{"formula": "STe₂Zn₃", "sg": "Imm2", "xc": "Stillinger-Weber (force field)", "VRH shear modulus G [GPa]": 31.99, "E_VRH [GPa]": 85.17, "Hill-averaged Poisson ratio": 0.331, "longitudinal sound velocity v_l (polycrystalline) [km/s]": 4.907, "S-wave velocity of the polycrystalline material [km/s]": 2.466, "Debye temperature derived from elastic moduli [K]": 280.0}
{"formula": "NiNb2O6", "sg": "Cmmm", "measured": "NiNb2O6 (Pbcn): volume 11.16 Å³/atom (diffraction)", "xc": "PBEsol", "remark": "not the ground state", "atomic volume [Å³ per atom]": 11.1}
{"formula": "MgSe₃Sr₂", "sg": "Immm", "xc": "PET-OMat-S (machine-learned potential)", "lowest zone-centre optic mode frequency (negative when imaginary) [cm^-1]": -103.0}
{"formula": "Ru5Ge", "sg": "Cmmm", "case": "on the lattice of Ni5Ge", "xc": "optPBE-vdW", "DOS within ~0.2 eV of E_F [states/eV per atom]": 0.858}
{"formula": "Cu2HgSiSeS2Te", "sg": "Cm", "xc": "revM11", "computed lowest direct bandgap [eV]": 5.698}
{"formula": "CSi₅", "sg": "P2/m", "case": "(001) in-plane biaxial strain of -2.25%, no out-of-plane cell relaxation", "xc": "GFN1-xTB (tight binding)", "DOS within ~0.4 eV of E_F [states/eV per atom]": 0.174, "E_strained − E_unstrained [meV atom⁻¹]": 14.95, "mean in-plane stress (negative in compression) [GPa]": -6.181}
{"formula": "Pd₄V₅W₃", "sg": "I4mm", "case": "I4mm site ordering, fraction of unlike pairs = 33%", "xc": "PBEsol", "computed energy band gap [eV]": 0.00}
{"formula": "Co₂Ni", "sg": "Pnma", "xc": "vdW-DF2", "DOS within ~0.4 eV of E_F [states/eV per atom]": 1.173, "spin polarization near E_F [%]": -57.78, "maximum spin magnetic moment on a single atom [Bohr magnetons]": 1.604}
{"formula": "NaBe4Sb3", "sg": "R-3m", "xc": "PBEsol", "computed energy band gap [eV]": 0.00}
{"formula": "rutile VO2", "sg": "P42/mnm", "case": "+3.38% shear strain between [110] and [001]", "xc": "r2SCAN", "average nearest-neighbor distance [Å]": 1.899, "d_min(V–first shell) [Å]": 1.889, "longest V bond length in the first coordination shell [Å]": 1.930}
{"formula": "CuPt-ordered AsGa₂P", "case": "at 1.5 GPa", "measured": "GaP0.5As0.5 (alloy, F-43m) at ambient pressure: band gap 2.05 eV", "xc": "r2SCAN", "computed energy band gap [eV]": 1.54}
{"formula": "GeRu", "sg": "C2/m", "case": "constrained to the CoGe lattice", "measured": "unstrained GeRu (B20 cubic, P213): band gap 0.15 eV (ceramic, electrical resistivity)", "xc": "HSE06", "computed energy band gap [eV]": 0.00}